With r2SCAN meta-GGA, we obtain for cubic Ru₂FeSn (No. 225) a density of 10.58 g/cm³, an energy above competing phases of -41 meV/atom, a cohesive energy of 5.23 eV/atom and a states at Fermi level of 0.47 per eV per atom.
With r2SCAN meta-GGA, we obtain for tetragonal Mn₂Ni₃Sb₂ (No. 115) a formation energy of -0.26 eV/atom.
With RPBE, we obtain for the (10-11) rhombohedral Er₃Pt₂ surface (No. 148) an adsorption energy of H by RPBE of -0.57 eV.
With our DFT code (r²SCAN), we obtain for CuAlO2, doped with 10^19.85 cm⁻³ Mg, grown at 1080 °C with anion share 0.85 and copper share 0 (remark: in holes, at the solubility limit) a log10 of the doping limit per cm³ of 20.65.
With PET-MAD (on structures that it relaxed, not DFT), we obtain for the (101) tetragonal LaFe₂Si₂ surface (No. 139) a barrier to splitting gaseous N2 by a learned potential, which relaxed the structures of 0.00 eV and a barrier to splitting adsorbed N2 by a learned potential, which relaxed the structures of 1.30 eV.
With HSE (33% exact exchange) defect energies in mass action, we obtain for GaSb, doped with 10^19 cm⁻³ Cd, grown at 400 °C with anion share 0.65 (remark: in holes, at the solubility limit) a log10 of the doping limit per cm³ of 19.53.
Calculations on hexagonal ZrFeAs (No. 189) with r2SCAN meta-GGA yield a density of 7.76 g/cm³, an energy above competing phases of 116 meV/atom, a cohesive energy of 5.18 eV/atom and a states at Fermi level of 0.38 per eV per atom.
Calculations on the (100) monoclinic CaScGe₂ surface (No. 11) with r2SCAN meta-GGA yield a work function of 2.44 eV.
Calculations on Hᵢ in tetragonal Zn₄SiTe₆ (No. 111) with r²SCAN+rVV10, against HSE06's band edges yield a defect's donor level, below the conduction-band bottom of 0.68 eV, a defect's acceptor level, above the valence-band top of 0.87 eV and a defect's deepest level, from the nearer band edge of 0.68 eV.
Calculations on BaScPd2 (P4/nmm) with r2SCAN meta-GGA yield a net magnetic moment of 0.00 μB/atom.
With r²SCAN+rVV10, we obtain for monoclinic Rb₂GeSe₃ (No. 12) a net magnetic moment of 0.00 μB/atom.
Calculations on tetragonal BaLa₂PdO₅ (No. 127) with r2SCAN meta-GGA yield a bulk modulus of 123 GPa.
Calculations on alpha-platinic oxide (No. 164) with HSE06 hybrid DFT yield a computed least direct gap of 3.51 eV.
Calculations on GaSb with 10^18.4 beryllium dopant atoms per cubic centimetre, synthesized at 450 °C with the anion share set to 0.55 with HSE (33% exact exchange) defect energies in mass action (remark: in holes, at the solubility limit) yield a log10 of the doping limit per cm³ of 19.46.
Calculations on the (001) monoclinic CoSbSe surface (No. 14) (nonmagnetic calculation) with r²SCAN+rVV10 yield a surface energy of 0.95 J/m2.
Calculations on trigonal potassium hexafluoroplumbate(IV) (No. 164) with r²SCAN+rVV10, averaged at 300 K yield a mean hole mass of 5.61 mₑ.
Calculations on trigonal Cu₄TeI₂ (No. 164) with HSE06+D3 yield a volume of 22.3 Å³/atom.
Calculations on orthorhombic PrOS (No. 64) with HSE06 hybrid DFT yield a density of 5.53 g/cm³ and an energy above competing phases of 13 meV/atom.
With r²SCAN+rVV10, against HSE06's band edges, we obtain for Hᵢ in orthorhombic caesium lead bromide a defect's donor level, below the conduction-band bottom of 1.38 eV, an interstitial hydrogen's acceptor level above the valence-band top of 1.27 eV and a defect's deepest level, from the nearer band edge of 1.27 eV.
With r2SCAN meta-GGA, we obtain for Heᵢ in tetragonal Zr₄Cu₇Al₄ (No. 121) a binding energy of one added He atom of -1.82 eV, a volume that one added He atom takes up of 4.5 Å³ and a change of the cell's net moment with one He atom added of 0.00 μB.
Calculations on Oᵢ in hexagonal Hf₅CuSn₃ (No. 193) with r2SCAN meta-GGA yield a binding energy of one added O atom of 3.00 eV, a volume that one added O atom takes up of 13.2 Å³ and a change of the cell's net moment with one O atom added of 0.00 μB.
With our DFT code (LDA, charged gate), we obtain for Br/Ge₃Si₂/H with an electron concentration of 1.2×10¹³ cm⁻² a Stark shift of the gap of 167 meV and a capacitance-equivalent thickness of 1.61 nm.
With r2SCAN meta-GGA, we obtain for the (10-12) hexagonal Nd₂ZrC₂Se surface (No. 194) (same orientation, cut at a different position) a surface energy of 1.10 J/m2.
Calculations on rhombohedral cadmium metasilicate (No. 148) with HSE06 hybrid DFT yield a computed band gap of 4.18 eV. When CdSiO3 (P21/c) is measured, the band gap is 5.1 eV (powder, 10 K, synchrotron UV-VUV luminescence excitation edge).
With HSE06 hybrid DFT, we obtain for spinel cadmium orthosilicate a computed least direct gap of 2.88 eV.
Calculations on Heusler Cu2ZrAl (Fm-3m) with r2SCAN meta-GGA yield a volume of 14.9 Å³/atom.
Calculations on sodium-doped SnS with a dopant concentration of 10^18 cm⁻³, annealed at 275 °C after growth at 500 °C, an anion share of 1 and a hydrogen partial pressure of 10^−2.5 bar with VASP (PBEsol) (remark: hydrogen from H2 or its compound with the anion, whichever gives it the lower chemical potential) yield a log10 of the holes per cm³ of 19.70, an acceptor level of 0.00140 eV and a supersaturation of -0.565 eV.
Calculations on ATO-framework AlPO₄ at T = 320 K and P = 2.5 bar (adsorptive: pure CF₄) with our DFT code (r²SCAN-D4) yield a heat of adsorption of 33.3 kJ/mol.
Calculations on K2NiAs2 (Cmcm) with r²SCAN+rVV10 yield a volume of 25.7 Å³/atom. As measured, it has a volume of 26.32 Å³/atom (diffraction).
Calculations on the (111) tetragonal ZrVGe surface (No. 129) with DFT (PBE) yield a surface energy of 1.95 J/m2.
With DFT (PBE), we obtain for the (110) cubic ScZr₃ surface (No. 221) a surface energy of 1.55 J/m2.
With r2SCAN meta-GGA, we obtain for cubic Ra₂AlNbO₆ (No. 225) a net magnetic moment of 0.00 μB/atom.